DFT results

1. C1 N1 Nb2 Zr2 (No. 99): r²SCAN+SOC density of electronic states g(E) within roughly 0.4 eV on either side of the Fermi level 0.637 states/eV per atom
2. Al1 Co1 Nb1 Ni1 (No. 216), neutral antisite Al on the Ni sublattice (AlNi), 32-atom supercell: DFT-PBEsol density of electronic states g(E) within roughly 0.4 eV on either side of the Fermi level 0.889 states/eV per atom, spin polarisation of the electronic states near the Fermi level -10.35 %, maximum site-projected spin moment 0.366 Bohr magnetons
3. C3 Hf7 (No. 166): DFT-PBEsol density of electronic states g(E) within roughly 0.4 eV on either side of the Fermi level 0.592 states/eV per atom
4. Ge3 Sr1 Zn4 (No. 123), neutral Sr vacancy (VSr), 32-atom supercell: DFT-r2SCAN density of electronic states g(E) within roughly 0.4 eV on either side of the Fermi level 0.234 states/eV per atom
5. B1 La1 Pt2 (No. 153), Ba incorporated on the La sublattice (BaLa), sublattice concentration 1/9: TM density of electronic states g(E) within roughly 0.4 eV on either side of the Fermi level 0.316 states/eV per atom
6. CaRuGa2 (R-3m): SOGGA density of electronic states g(E) within roughly 0.4 eV on either side of the Fermi level 0.499 states/eV per atom
7. Au3 Ba2 Ga4 Pd1 (No. 115), neutral Ga vacancy (VGa) (site 1 of 3), 30-atom supercell: BEEF-vdW density of electronic states g(E) within roughly 0.4 eV on either side of the Fermi level 0.562 states/eV per atom
8. Ca2 N1 Ni1 Pt1 (No. 123), Pb incorporated on the Pt sublattice (PbPt), sublattice concentration 1/6: DFT-r2SCAN density of electronic states g(E) within roughly 0.4 eV on either side of the Fermi level 0.461 states/eV per atom
9. MgLaAgIn (F-43m): r²SCAN+SOC density of electronic states g(E) within roughly 0.4 eV on either side of the Fermi level 0.393 states/eV per atom
10. Cr1 F6 Mo1 (No. 148), Bi incorporated on the Mo sublattice (BiMo), sublattice concentration 1/4: DFT-PBEsol density of electronic states g(E) within roughly 0.4 eV on either side of the Fermi level 0.099 states/eV per atom, spin polarisation of the electronic states near the Fermi level 97.93 %, total spin moment ms of the cell 21 Bohr magnetons, maximum site-projected spin moment 2.692 Bohr magnetons
11. Au1 Ca3 Ge2 In3 (No. 157), neutral antisite Au on the In sublattice (AuIn), 27-atom supercell: r²SCAN+rVV10 density of electronic states g(E) within roughly 0.4 eV on either side of the Fermi level 0.243 states/eV per atom
12. Al1 B3 P4 (No. 160), Sb incorporated on the P sublattice (SbP) (site 3 of 4), sublattice concentration 1/16: DFT-PBEsol density of electronic states g(E) within roughly 0.4 eV on either side of the Fermi level 0.156 states/eV per atom
13. elemental tantalum (No. 229): vdW-DF3-opt2 density of electronic states g(E) within roughly 0.4 eV on either side of the Fermi level 1.365 states/eV per atom, modulus of rigidity (Hill average) 60.81 GPa, VRH Young's modulus 165.6 GPa, elastic stiffness coefficient c11 268.6 GPa, elastic stiffness coefficient c12 165.2 GPa, elastic stiffness coefficient c44 67.73 GPa [experimental value: shear modulus 70.5 GPa (polycrystal, 293 K, technically pure, vacuum-arc melted), Young's modulus 188 GPa (bcc), C11 260.2 GPa (bcc, 298 K), C12 157.4 GPa (single crystal, 300 K), C44 82.6 GPa (single crystal)]
14. Ir1 Mo1 Si1 (No. 62): optB86b-vdW density of electronic states g(E) within roughly 0.4 eV on either side of the Fermi level 0.709 states/eV per atom
15. C3 O2 Zr6 (No. 12): DFT-r2SCAN density of electronic states g(E) within roughly 0.4 eV on either side of the Fermi level 0.291 states/eV per atom
16. Ag1 Au1 Mg1 Zr1 (No. 216), neutral antisite Zr on the Mg sublattice (ZrMg), 32-atom supercell: DFT-HSE06 density of electronic states g(E) within roughly 0.4 eV on either side of the Fermi level 0.443 states/eV per atom
17. Cd1 Sb1 Tl1 (No. 62): r²SCAN+SOC density of electronic states g(E) within roughly 0.4 eV on either side of the Fermi level 0.119 states/eV per atom
18. Ba4 Ca5 Sr4 (No. 87): AM05 density of electronic states g(E) within roughly 0.4 eV on either side of the Fermi level 1.519 states/eV per atom
19. Al5 Fe4 Ni1 (No. 123), Au incorporated on the Ni sublattice (AuNi), sublattice concentration 1/4: DFT-PBEsol density of electronic states g(E) within roughly 0.4 eV on either side of the Fermi level 0.914 states/eV per atom, spin polarisation of the electronic states near the Fermi level -44.53 %, maximum site-projected spin moment 1.160 Bohr magnetons
20. Cu1 Pd1 Rh1 Ti1 (No. 47), Zr incorporated on the Ti sublattice (ZrTi), sublattice concentration 1/8: r²SCAN+SOC density of electronic states g(E) within roughly 0.4 eV on either side of the Fermi level 0.373 states/eV per atom
21. Si2 Ta2 V1 (No. 127), Hf incorporated on the vanadium sublattice (Hf_V), sublattice concentration 1/6: BEEF-vdW density of electronic states g(E) within roughly 0.4 eV on either side of the Fermi level 0.628 states/eV per atom
22. Al2 Fe3 V3 (No. 160): DFT-PBEsol density of electronic states g(E) within roughly 0.4 eV on either side of the Fermi level 0.629 states/eV per atom, spin polarisation of the electronic states near the Fermi level -2.79 %, maximum site-projected spin moment 1.457 Bohr magnetons
23. Rh3 Sn1 (No. 139), Ga incorporated on the Sn sublattice (GaSn), sublattice concentration 1/8: DFT-r2SCAN density of electronic states g(E) within roughly 0.4 eV on either side of the Fermi level 1.015 states/eV per atom
24. Au4 Ga3 La1 (No. 123), neutral interstitial Au (Au_i), 32-atom supercell: DFT-r2SCAN density of electronic states g(E) within roughly 0.4 eV on either side of the Fermi level 0.380 states/eV per atom
25. ordered BaAg2Sn0.5Ge1.5 (No. 115): DFT-HSE06 density of electronic states g(E) within roughly 0.4 eV on either side of the Fermi level 0.422 states/eV per atom
26. Al2 Pd1 (No. 225): HISS density of electronic states g(E) within roughly 0.4 eV on either side of the Fermi level 0.330 states/eV per atom
27. Fe1 Ga3 Ge2 La3 (No. 157), neutral antisite Ga on the Ge sublattice (GaGe), 27-atom supercell: DFT-r2SCAN density of electronic states g(E) within roughly 0.4 eV on either side of the Fermi level 0.512 states/eV per atom
28. dipalladium silicide (No. 157), Sb incorporated on the Pd sublattice (SbPd) (4-fold site), sublattice concentration 1/18: r²SCAN-L density of electronic states g(E) within roughly 0.4 eV on either side of the Fermi level 0.285 states/eV per atom
29. rock salt vanadium(III) nitride: DFT-PBEsol density of electronic states g(E) within roughly 0.4 eV on either side of the Fermi level 0.799 states/eV per atom
30. Cu1 Ge2 Ir1 La1 (No. 119), Rh incorporated on the Ir sublattice (RhIr), sublattice concentration 1/5: AM05 density of electronic states g(E) within roughly 0.4 eV on either side of the Fermi level 0.651 states/eV per atom
31. Mo1 Nb1 O5 (No. 129), F incorporated on the O sublattice (FO) (next to 1 Nb), sublattice concentration 1/20: AM05 density of electronic states g(E) within roughly 0.4 eV on either side of the Fermi level 0.342 states/eV per atom
32. Ba1 Cu3 O4 (No. 65), Fe incorporated on the Cu sublattice (FeCu) (site 2 of 2), sublattice concentration 1/12: DFT-PBEsol density of electronic states g(E) within roughly 0.4 eV on either side of the Fermi level 0.325 states/eV per atom, spin polarisation of the electronic states near the Fermi level -5.37 %, total spin moment ms of the cell 4.596 Bohr magnetons, maximum site-projected spin moment 2.424 Bohr magnetons